DFT results

Calculations on tungsten-site molybdenum in NbWCN in No. 156 (1 in every 9 substituted) with PBE yield a substitution energy of -0.18 eV.
With PBE+D3(BJ), we obtain for neutral interstitial lithium in In6Se5S in No. 1 (36 atoms per supercell, pure elements as reference) (remark: doubtful) a defect formation energy of -0.70 eV.
Calculations on CsK3Pd2Cl8 in Fmmm with PBEsol yield an energy of formation of -1.42 eV per atom.
With HSE06@PBE, we obtain for silicon-site indium in Hf3Si3N8 in No. 146 (1 in every 6 substituted) a calculated widest gap near the Fermi level of 1.780 eV, a calculated gap between filled and empty levels of 1.230 eV, a net spin moment of the cell of 1 μB and a largest spin moment on one atom of 0.197 μB.
With PBEsol, we obtain for a (100) slab of ordered PtGe0.5Si0.5 in No. 31 (5.4 Å thick) a surface energy of 1.53 J/m².
With PBE, we obtain for neutral iridium on the vanadium site in VIr3 in No. 139 (calculated in a cell of 32 atoms) a density of states within about 0.4 eV of the Fermi level of 0.842 states/eV per atom.
With LDA, we obtain for Li substituting for Fe in a sheet of FeS (5.56% Li) a height between the outermost atoms of 2.470 Å, a mean distance from the doped site to its 4 nearest neighbours of 2.241 Å and a change in area per atom of 0.278 %.
Calculations on the (001) surface of Al4GeO8 in C2/m (15.1 Å film) with PBEsol yield an ionization potential of 6.66 eV.
With LDA, we obtain for ordered In0.5Ga0.25Al0.25Sb0.75As0.25 in No. 25 a volume of 29.4 Å³ per atom.
With PW91, we obtain for a (101) slab of WNi in No. 123 (10.8 Å thick) a density of states within about 0.2 eV of the Fermi level of 0.844 states/eV per atom.
With PBEsol, we obtain for a (11-20) slab of rhombohedral sodium metaniobate in No. 161 (8.1 Å thick) an ionization potential of 6.94 eV.
Calculations on the (11-20) surface of GeSiCSn in P3m1 (5.6 Å film) with SevenNet-l3i5 (machine-learned potential) yield a surface energy of 0.86 J/m².
Calculations on YSc2InN4 in No. 160 with PBE yield a lattice constant a of 3.314 Å and a lattice constant c of 31.98 Å.
With PBE, we obtain for Ga substituting for Si (next to 3 Ge and 1 Si) in GeSi2 in P3m1 (1 in 16) a substitution energy of 0.33 eV.
With r2SCAN+rVV10, we obtain for the (001) surface of IrSi in P213 (9.5 Å film) a work function of 4.78 eV. Measurements on IrSi (Pnma) find a work function of 5.08 eV (photoemission in UHV).
Calculations on neutral silicon on the germanium site in Si3CGe2 in No. 119 (30 atoms per supercell, pure elements as reference) with PET-MAD-S 1.6 (machine-learned potential) yield a defect formation energy of -0.39 eV.